Within PET-MAD-S 1.6 (machine-learned potential), rock-salt hafnium nitride ([111] axis strained uniaxially by +1.2%) is found to have a V/N of 11.7 Å³/atom. Measurements on unstrained HfN (Fm-3m) find a volume of 11.53 Å³/atom (diffraction).